Calculated properties

Al3PtCoRu (space group P4mm) was studied in PET-OMat-S (machine-learned potential), where its lowest optical phonon at the zone centre (negative if imaginary) equals 93.43 cm⁻¹. C15 Pt2Ca (space group Fd-3m) (at 1.5 GPa) was studied in r2SCAN, where its volume equals 18.5 Å³ per atom. Within PET-MAD-S 1.6 (machine-learned potential), 4H-Ge (+3.6% shear strain between [1-100] and [11-20]) is found to have an energy relative to the unstrained cell of 3.302 meV/atom and a shear stress of 1.324 GPa. Within PBE, YKS2 (space group R-3m) (-1.5% uniaxial strain along [1-100]) is found to have an energy relative to the unstrained cell of 1.473 meV/atom and a uniaxial stress, positive in tension of -1.154 GPa. Within HSE06@PBE, Mo4S3Se4Te (space group Pm) (-0.5% uniaxial strain along [010]) is found to have a computed smallest direct gap of 1.555 eV. Within PBEsol, Tl3SbS3 (space group R3m) (+2.25% uniaxial strain along [11-20]) is found to have a volume of 27.0 Å³ per atom. Within r2SCAN, Hf6CN5 (space group C2/m) (-0.8% uniaxial strain along [100]) is found to have a computed band gap of 0.00 eV. MgAlCH (space group P4/mmm) (+1.5% uniaxial strain along [110]) was studied in PBE+D3, where its density of states within about 0.2 eV of the Fermi level equals 0.105 states/eV per atom, its energy relative to the unstrained cell equals 0.900 meV/atom and its uniaxial stress, positive in tension equals 2.123 GPa. A sheet of CdBrI (-0.8% biaxial strain in its plane) was studied in PBEsol (remark: doubtful), where its ionization potential equals 6.36 eV. Within PET-OMat-S (machine-learned potential), RuFe3C4 (space group R3) is found to have a shear modulus (Hill average) of 116.0 GPa, a Young's modulus (Hill average) of 291.6 GPa, an elastic constant C11 of 388.4 GPa, an elastic constant C12 of 117.1 GPa, an elastic constant C13 of 77.88 GPa and an elastic constant C33 of 481.7 GPa. In5Y3N8 (space group Cmm2) was studied in rVV10 (remark: doubtful), where its hole mass (harmonic mean over directions) equals 0.534 m_e. Al8CoLu2 (space group P4/mmm) (+1.5% shear strain between [100] and [001]) was studied in PBEsol, where its computed band gap equals 0.00 eV. Within PBEsol, CuIr (space group R-3m) is found to have a lattice constant a of 2.660 Å, a lattice constant c of 12.72 Å, a density of 16.35 g/cm³ and a mean distance to the nearest neighbour of 2.617 Å. Within PET-MAD-S 1.6 (machine-learned potential), Ta2GeSn (space group P3m1) (remark: doubtful: the cell is unstable against strain in DFT) is found to have an elastic constant C11 of 55.74 GPa, an elastic constant C12 of 114.3 GPa, an elastic constant C13 of 81.31 GPa, an elastic constant C33 of 237.2 GPa and an elastic constant C44 of 23.30 GPa. TiO2 (space group Pnma) was studied in Buckingham (force field), where its volume equals 17.1 Å³ per atom. When TiO2 (P42/mnm) is measured, the volume is 10.41 Å³/atom (diffraction). Within PBEsol, LiNaS2 (space group P63/mmc) (+0.8% uniaxial strain along [1-100]) is found to have a computed smallest direct gap of 0.815 eV. HfZrSi2O8 (space group I-4m2) (-4.5% biaxial strain in the (001) plane, other dimensions held) was studied in PBEsol, where its mean in-plane stress, positive in tension equals -29.68 GPa. Mo7Nb (space group C2/m) was studied in MACE-MPA-0 (machine-learned potential), where its volume equals 16.0 Å³ per atom. Within PBEsol, AlScLa2O6 (space group R-3) (+2% biaxial strain in the (0001) plane, other dimensions held) is found to have a hole mass (harmonic mean over directions) of 0.979 m_e, an energy relative to the unstrained cell of 12.11 meV/atom and a mean in-plane stress, positive in tension of 8.201 GPa. Within LDA, CuTi (space group P-6m2) is found to have a density of states at the Fermi level of 1.107 states/eV per atom and a mean Fermi velocity of 2.912 10⁵ m/s. Within LDA, cubic double perovskite MoNiSr2O6 is found to have a largest spin moment on one atom of 1.523 μB. Measurements on MoNiSr2O6 (I4/m) find an ordered moment of 1.88 μB (for Ni, at 20 K, by neutron diffraction, on a powder). Within vdW-DF-C09, Cd5Mg3Y2 (space group Amm2) is found to have a formation energy of -0.08 eV per atom. Sn2Ni2CuAg3 (space group P-4m2) (+0.8% biaxial strain in the (001) plane) was studied in BLYP (remark: doubtful: it relaxed to a cell whose proportions differ from the given one's by over 8%), where its density of states within about 0.2 eV of the Fermi level equals 0.542 states/eV per atom, its energy relative to the unstrained cell equals 0.081 meV/atom and its mean in-plane stress, positive in tension equals 0.134 GPa. Within PBE, NiIrPt2Si4 (space group Pm) (+1.5% uniaxial strain along [001]) is found to have a volume of 14.5 Å³ per atom. Within LDA, NiRu (space group R-3m) (-1.6% biaxial strain in the (0001) plane) (remark: doubtful) is found to have a strain normal to the (0001) plane of 1.036 %. Within LDA, rutile GeO2 is found to have a static dielectric constant of 12.9. In the lab, it shows a static permittivity of 14.5 (single crystal, in the basal plane, infrared reflectance). Within LDA, tausonite (TiSrO3) is found to have a mean electron effective mass of 0.54 electron masses. Experimentally, it has an electron mass of 1.5 mₑ (a cyclotron mass, at a low temperature, by quantum oscillations, on electron-doped single crystals). Within r2SCAN, VPbGe2 (space group P-4m2) (on the lattice of PbSiGe2) is found to have a density of states within about 0.2 eV of the Fermi level of 0.598 states/eV per atom, a mean Fermi velocity of 2.723 10⁵ m/s, a spin polarisation near the Fermi level of 64.88 % and a largest spin moment on one atom of 1.217 μB. Within PBE, Ga2Al3 (space group C2/m) (-3.6% biaxial strain in the (001) plane, other dimensions held) is found to have a computed band gap of 0.00 eV. Within PBEsol, PtVTe4 (space group P2/m) (-2.4% biaxial strain in the (001) plane) is found to have a computed band gap of 0.00 eV. Within SevenNet-0 (machine-learned potential), GaIn2P3 (space group I-4m2) (-3% biaxial strain in the (001) plane) is found to have an energy relative to the unstrained cell of 13.08 meV/atom and a mean in-plane stress, positive in tension of -2.881 GPa. Within rigid-ion Morse (force field), CuFeZr2O6 (space group R3) is found to have a shear modulus (Hill average) of 73.16 GPa, a Young's modulus (Hill average) of 188.7 GPa, an elastic constant C11 of 291.2 GPa, an elastic constant C12 of 110.8 GPa, an elastic constant C13 of 86.38 GPa and an elastic constant C33 of 217.1 GPa.